BLYP run on AgIO3 (space group No. 29) finished: volume = 18.6 Å³ per atom; vs measured: volume = 15.94 Å³/atom (diffraction)
B3LYP run on cubic V4GaSe8 finished: volume = 22.9 Å³ per atom; vs measured: volume = 20.02 Å³/atom (diffraction)
RPBE run on MgZn2-type Os2Sc finished: volume = 17.0 Å³ per atom
r2SCAN run on β-AlCo finished: volume = 11.3 Å³ per atom
BEEF-vdW run on D022 TiAl3 (space group I4/mmm) finished: volume = 15.8 Å³ per atom
HSE06 run on NiSO4·H2O (space group C2/c) finished: volume = 9.7 Å³ per atom; vs measured: volume = 9.50 Å³/atom (diffraction)
HSE06+D3 run on CdGeP2 chalcopyrite finished: volume = 21.6 Å³ per atom; vs measured: volume = 22.15 Å³/atom (diffraction)
LDA run on rocksalt TbN finished: volume = 14.3 Å³ per atom; vs measured: volume = 15.01 Å³/atom (diffraction)
HSE06+D3 run on MoAg2I4O14 (space group No. 15) finished: volume = 14.4 Å³ per atom; vs measured: volume = 14.80 Å³/atom (293 K, diffraction)
B3LYP run on Ni12Yb2P7 (space group No. 174) finished: volume = 12.7 Å³ per atom; vs measured: volume = 12.36 Å³/atom (diffraction)
optB86b-vdW run on permingeatite (Cu3SbSe4) finished: volume = 22.9 Å³ per atom; vs measured: volume = 22.59 Å³/atom (diffraction)
LDA run on NaAsS2 (space group No. 14) finished: volume = 21.1 Å³ per atom; vs measured: volume = 23.00 Å³/atom (diffraction)